tetragonal Co4Pt (space group I4/m) was studied in DFT (PBEsol), where its volume equals 11.4 Å³ per atom.
Ca2Eu2As2O (space group Cmm2) (2 + 2 superlattice) was studied in HSE12s, where its volume equals 24.8 Å³ per atom.
tetragonal TiZrGe (space group P4/nmm) was studied in DFT (PBEsol), where its volume equals 17.6 Å³ per atom.
tetragonal Mo3Ta (space group P4/mmm) was studied in DFT (r2SCAN), where its volume equals 16.2 Å³ per atom.
RuNiPt4 (space group Amm2) was studied in DFT (PBEsol), where its volume equals 14.1 Å³ per atom.
tetragonal Al4Y6CdMg (space group P4/mmm) (1:1 superlattice) was studied in PET-OMat-S (machine-learned potential), where its volume equals 24.5 Å³ per atom.
Within PET-OMat-S (machine-learned potential), ZrMoMgC (space group P63mc) is found to have a volume of 16.4 Å³ per atom.
low cristobalite (SiO2) was studied in DFT (PBEsol), where its volume equals 14.9 Å³ per atom. In experiments on SiO2 (P41212), the volume is 14.36 Å³/atom (301 K, diffraction).
Within SCAN+rVV10, tetragonal Mn2WCrTi2 (space group P4mm) (1:1 superlattice) is found to have a volume of 13.1 Å³ per atom.
orthorhombic InBAl4P2Sb4 (space group Pmm2) (1:1 superlattice) was studied in DFT (r2SCAN), where its volume equals 25.2 Å³ per atom.
Pd2Pt2SiGe (space group P3m1) (2 + 2 superlattice) was studied in PET-OMat-S (machine-learned potential), where its volume equals 15.8 Å³ per atom.
trigonal Mn3Ti3O (space group P-31m) (2:2 superlattice) was studied in DFT (PBEsol), where its volume equals 13.2 Å³ per atom.